DFT results

Q: What does GGA-PBEsol give for MnO₅SiZn [P1̄, no. 2] (remark: not the ground state)?
A: The theoretical largest spacing between adjacent energy levels near the Fermi level is 0.930 eV and the theoretical energy gap between occupied and unoccupied states is 0.930 eV.

Q: What does HSE06 give for As substituting for S (site 3 of 5) in Mg3Cd3S5Te [Cm] (1 in 15)?
A: The theoretical largest spacing between adjacent energy levels near the Fermi level is 1.707 eV and the theoretical energy gap between occupied and unoccupied states is 0.000 eV.

Task: estimate the GGA-PBEsol result for a substitutional Sn impurity at the Ga site (Sn_Ga) in Al₅GaSb₆ [R3, no. 146] (1 in 4).
Answer: theoretical largest spacing between adjacent energy levels near the Fermi level 0.563 eV and theoretical energy gap between occupied and unoccupied states 0.000 eV

Task: estimate the HSE06 result for a substitutional Fe impurity at the Ni site (Fe_Ni) in 2H-barium nickelate (1 in 6) (remark: doubtful).
Answer: theoretical largest spacing between adjacent energy levels near the Fermi level 2.434 eV

Q: What does HSE06+D3(BJ) give for a neutral O vacancy (site 3 of 4) in GeNO2 [Pm] (32-atom cell)?
A: The theoretical largest spacing between adjacent energy levels near the Fermi level is 3.887 eV and the theoretical energy gap between occupied and unoccupied states is 3.887 eV.

Q: What does optB88-vdW give for a neutral Se self-interstitial (Seᵢ) in KScSe₂ [R3̄m, no. 166] (28-atom cell)?
A: The theoretical largest spacing between adjacent energy levels near the Fermi level is 1.652 eV and the theoretical energy gap between occupied and unoccupied states is 1.652 eV.

Q: What does LDA give for Ga substituting for In (4-fold site) in InBr2 [Pnna] (1 in 16)?
A: The theoretical largest spacing between adjacent energy levels near the Fermi level is 1.573 eV and the theoretical energy gap between occupied and unoccupied states is 1.573 eV.

Task: estimate the LDA result for a neutral missing S atom (v_S) (site 2 of 3) in SSeZn₂ [Cm, no. 8] (36-atom cell).
Answer: theoretical largest spacing between adjacent energy levels near the Fermi level 1.335 eV and theoretical energy gap between occupied and unoccupied states 1.335 eV

Task: estimate the HSE06 result for a neutral missing O atom (v_O) (site 8 of 8) in CdMg₂O₈Zn₅ [R3m, no. 160] (48-atom cell).
Answer: theoretical largest spacing between adjacent energy levels near the Fermi level 2.117 eV and theoretical energy gap between occupied and unoccupied states 2.117 eV

Task: estimate the PBE0 result for AuO₁₂Y₇ [C2/c, no. 15] (far pair).
Answer: theoretical largest spacing between adjacent energy levels near the Fermi level 2.478 eV, theoretical energy gap between occupied and unoccupied states 2.478 eV, net spin magnetization integrated over the cell 4 Bohr magnetons and highest spin magnetic moment among all atomic sites 0.925 Bohr magnetons

Task: estimate the PBEsol0 result for Al₃As₃GaP [Pmm2, no. 25].
Answer: theoretical largest spacing between adjacent energy levels near the Fermi level 2.579 eV and theoretical energy gap between occupied and unoccupied states 2.579 eV

Q: What does SCAN give for Ga2Al2P3Sb [Pm]?
A: The theoretical largest spacing between adjacent energy levels near the Fermi level is 0.751 eV and the theoretical energy gap between occupied and unoccupied states is 0.751 eV.

When Ta2O5 (phase not stated) is measured, the band gap is 4.0 eV (n-type).
Task: estimate the HSE06 result for Bi substituting for Ta in Ta2O5 [Cmmm] (8.33% Bi).
Answer: theoretical largest spacing between adjacent energy levels near the Fermi level 3.334 eV and theoretical energy gap between occupied and unoccupied states 3.334 eV

Experiment gives undoped MgGeO3 (Pbca) an optical gap of 5.68 eV (polycrystal, 295 K, diffuse reflectance).
Task: estimate the HSE06 result for a substitutional Ga impurity at the Mg site (Ga_Mg) (site 1 of 2) in clinoenstatite-type magnesium metagermanate (1 in 8).
Answer: theoretical largest spacing between adjacent energy levels near the Fermi level 4.032 eV and theoretical energy gap between occupied and unoccupied states 0.000 eV

As measured, undoped CdS (P63mc) has a band gap of 2.5 eV.
Q: What does r2SCAN0 give for a substitutional Fe impurity at the Cd site (Fe_Cd) in wurtzite cadmium sulphide [P6₃mc, no. 186] (1 in 18) (remark: doubtful)?
A: The theoretical largest spacing between adjacent energy levels near the Fermi level is 2.974 eV.

Experiment gives undoped MgSe (zinc blende, F-43m) a band gap of 4.05 eV (300 K).
Q: What does DD-PBE0 give for a substitutional Mo impurity at the Mg site (Mo_Mg) in NaCl-type magnesium selenide (1 in 27) (remark: doubtful)?
A: The theoretical largest spacing between adjacent energy levels near the Fermi level is 1.458 eV, the theoretical energy gap between occupied and unoccupied states is 1.458 eV, the net spin magnetization integrated over the cell is 2 Bohr magnetons and the highest spin magnetic moment among all atomic sites is 1.639 Bohr magnetons.

Experimentally, SnSSe (alloy, P-3m1) has a band gap of 1.59 eV (nanostructure, diffuse reflectance).
Task: estimate the RS-DDH result for a neutral Se vacancy in SnSSe [P63mc] (24-atom cell).
Answer: theoretical largest spacing between adjacent energy levels near the Fermi level 0.961 eV and theoretical energy gap between occupied and unoccupied states 0.961 eV

In the lab, GaTe (P63/mmc) shows a smallest direct gap of 1.45 eV (film, optical transmission).
Q: What does r2SCAN+D3(BJ) give for hexagonal gallium(II) telluride?
A: The theoretical largest spacing between adjacent energy levels near the Fermi level is 0.556 eV and the theoretical energy gap between occupied and unoccupied states is 0.556 eV.

Q: What does HSE06 give for a substitutional Se impurity at the O site (Se_O) in Cu₂O₄Sr [I4₁/a, no. 88] (1 in 16)?
A: The theoretical largest spacing between adjacent energy levels near the Fermi level is 1.342 eV and the theoretical energy gap between occupied and unoccupied states is 1.342 eV.

Q: What does HISS give for a substitutional Rb impurity at the Ba site (Rb_Ba) (site 1 of 2) in Ba₄GaO₈Ta [Cmmm, no. 65] (8.33% Rb)?
A: The theoretical largest spacing between adjacent energy levels near the Fermi level is 2.962 eV, the theoretical energy gap between occupied and unoccupied states is 2.662 eV, the net spin magnetization integrated over the cell is 1 Bohr magnetons and the highest spin magnetic moment among all atomic sites is 0.826 Bohr magnetons.

Task: estimate the HSE06 result for Al₄As₅Ga₃P₂ [R3m, no. 160].
Answer: theoretical largest spacing between adjacent energy levels near the Fermi level 1.723 eV and theoretical energy gap between occupied and unoccupied states 1.723 eV

Q: What does LAK give for Cu substituting for Zn (site 1 of 3) in MgZn5O6 [P2] (1 in 10)?
A: The theoretical largest spacing between adjacent energy levels near the Fermi level is 0.707 eV and the theoretical energy gap between occupied and unoccupied states is 0.707 eV.

Q: What does rVV10 give for Zn substituting for Sb (site 3 of 3) in ScGeSb3Te7 [P3m1] (1 in 9) (remark: doubtful: the moment doesn't fit the electron count, so bands are partly filled on this k-mesh)?
A: The theoretical largest spacing between adjacent energy levels near the Fermi level is 0.450 eV and the theoretical energy gap between occupied and unoccupied states is 0.000 eV.

Measurements on KBr (Fm-3m) find an optical gap of 6.7 eV (lowest absorption peak).
Task: estimate the HSE06 result for rock-salt KBr [Fm-3m].
Answer: theoretical largest spacing between adjacent energy levels near the Fermi level 5.530 eV and theoretical energy gap between occupied and unoccupied states 5.530 eV

Q: What does HSE06 give for MgO₅SiV [Cc, no. 9] (remark: doubtful)?
A: The theoretical largest spacing between adjacent energy levels near the Fermi level is 2.950 eV.

Q: What does GGA-PBEsol give for a substitutional C impurity at the O site (C_O) (3-fold site) in orthorhombic calcium zirconium oxide (1 in 24) (remark: doubtful)?
A: The theoretical largest spacing between adjacent energy levels near the Fermi level is 1.386 eV.

Measurements on BiFeO3 (R3c) find an ordered moment of 4.11 μB (rhombohedrally distorted perovskite, single crystal, for Fe).
Task: estimate the HSE06 result for rhombohedral BiFeO3 [R3c].
Answer: theoretical largest spacing between adjacent energy levels near the Fermi level 3.506 eV, theoretical energy gap between occupied and unoccupied states 3.506 eV and highest spin magnetic moment among all atomic sites 4.065 Bohr magnetons

As measured, Mg0.5Zn0.5O (alloy) has a band gap of 4.5 eV (film, metastable solid solution).
Q: What does HISS give for MgO₂Zn [P4̄m2, no. 115]?
A: The theoretical largest spacing between adjacent energy levels near the Fermi level is 4.389 eV and the theoretical energy gap between occupied and unoccupied states is 4.389 eV.

In the lab, BP (F-43m) shows a band gap of 2.0 eV (298 K).
Task: estimate the HSE06 result for wurtzite boron phosphide.
Answer: theoretical largest spacing between adjacent energy levels near the Fermi level 1.669 eV and theoretical energy gap between occupied and unoccupied states 1.669 eV

Q: What does HSE06 give for a substitutional Re impurity at the Cu site (Re_Cu) in stannite-type copper zinc tin sulfide (1 in 8)?
A: The theoretical largest spacing between adjacent energy levels near the Fermi level is 0.624 eV and the theoretical energy gap between occupied and unoccupied states is 0.000 eV.

Task: estimate the B1WC result for Ge₃Si₈Sn₅ [P1, no. 1].
Answer: theoretical largest spacing between adjacent energy levels near the Fermi level 0.720 eV and theoretical energy gap between occupied and unoccupied states 0.720 eV

Q: What does r2SCAN+rVV10 give for a substitutional Zn impurity at the Ga site (Zn_Ga) (next to 1 Ga and 3 Se) in Ga₃InSe₂Te₂ [R3m, no. 160] (1 in 12)?
A: The theoretical largest spacing between adjacent energy levels near the Fermi level is 0.228 eV and the theoretical energy gap between occupied and unoccupied states is 0.000 eV.